We ran revPBE+D3 on hcp holmium (remark: 4f moments left out) and found that its net magnetic moment μ is 0.00 μB per atom. As measured, it has a saturation moment per atom of 10.3 μB. We ran HSE06+D3 on Y5Pb3 (P63/mcm) and found that its a-axis lattice constant is 8.876 Å and its unit cell dimension c is 6.494 Å. We ran LDA on H-phase Ti2AlC (remark: the same as without the splitting, since it is a metal in LDA) and found that its highest Γ phonon frequency (with NAC) is 677 cm^-1. When monoclinic indium niobate is calculated with rVV10, the calculated minimum vertical gap between the valence and conduction bands is 3.21 eV. We ran PBE+D3 on LaIr2 (No. 227) and found that its volume is 18.7 A^3/atom. In the lab, it shows a volume of 18.92 Å³/atom (diffraction). When schreibersite (triiron phosphide) is calculated with AM05, the net magnetic moment μ is 1.29 μB per atom. Experiment gives it a saturation moment per atom of 1.35 μB. We ran revPBE on KAl3(SO4)2(OH)6 (R-3m) and found that its calculated minimum vertical gap between the valence and conduction bands is 5.81 eV. When IrSn2 (No. 225) is calculated with r²SCAN, the E_f is -0.29 eV per atom. We ran MS2 on V6O13 (hexavanadium tridecaoxide) (No. 12) and found that its a-axis lattice constant is 11.888 Å, its unit cell dimension b is 3.668 Å, its unit cell dimension c is 10.117 Å and its crystallographic angle β is 100.76 deg. When V6O13 (C2/m) is measured, a = 11.922, b = 3.68, c = 10.138 Å (on the paper's own axes). When hexagonal hafnium diboride is calculated with GGA-PBE, the volume is 10.0 A^3/atom. In experiments on it, the volume is 9.90 Å³/atom (diffraction). When trippkeite copper(II) metaarsenite is calculated with revTPSS, the spin moment per Cu atom is 0.66 μB. We ran vdW-DF-cx on parawollastonite-type cadmium metasilicate and found that its E_f is -2.19 eV per atom. Experimentally, it has a formation enthalpy of -1189 kJ/mol (monoclinic, 298 K). We ran SCAN on tetragonal sodium thioantimonate and found that its volume is 22.9 A^3/atom. In experiments on it, the volume is 23.39 Å³/atom (diffraction). We ran PET-MAD (a learned potential that was trained on r²SCAN), at its own relaxed structure and not DFT's on normal spinel magnesium aluminate and found that its volume is 9.4 A^3/atom. In experiments on it, the volume is 9.45 Å³/atom (diffraction). We ran PBE+D3 on Ta2NiS5 (tantalum nickel sulfide) (No. 63) and found that its E_f is -0.96 eV per atom. We ran RPBE on Y3Ga5O12 garnet and found that its volume is 12.3 A^3/atom. In the lab, it shows a volume of 11.55 Å³/atom (diffraction). We ran LAK on CsGdHgSe3 (No. 63) and found that its volume is 33.5 A^3/atom. When it is measured, the volume is 30.58 Å³/atom (153 K, diffraction). We ran HSEsol on NaMnF3 (Pnma) and found that its calculated minimum vertical gap between the valence and conduction bands is 4.88 eV. We ran revPBE+D3 on LaAu2Ge2 (I4/mmm) and found that its a-axis lattice constant is 4.382 Å and its unit cell dimension c is 10.536 Å. In the lab, LaAu2Ge2 (I4/mmm) shows a = 4.422, c = 10.45 Å (ThCr2Si2-type tetragonal, 300 K, powder XRD). We ran r²SCANh on defect chalcopyrite mercury thiogallate and found that its E_f is -0.71 eV per atom. When Tm2ZnS4 (Pnma) is calculated with GGA-PBEsol, the E_f is -1.73 eV per atom. We ran PET-MAD (a learned potential that was trained on r²SCAN), at its own relaxed structure and not DFT's on pyrite-type osmium disulfide and found that its volume is 15.0 A^3/atom. In the lab, it shows a volume of 14.79 Å³/atom (diffraction). When bcc lithium is calculated with GGA-PBE, the volume is 20.3 A^3/atom. Measurements on it find a volume of 21.61 Å³/atom (293 K, diffraction). We ran LDA on rock salt nickel oxide and found that its volume is 8.4 A^3/atom. As measured, NiO (Fm-3m) has a volume of 9.11 Å³/atom (diffraction).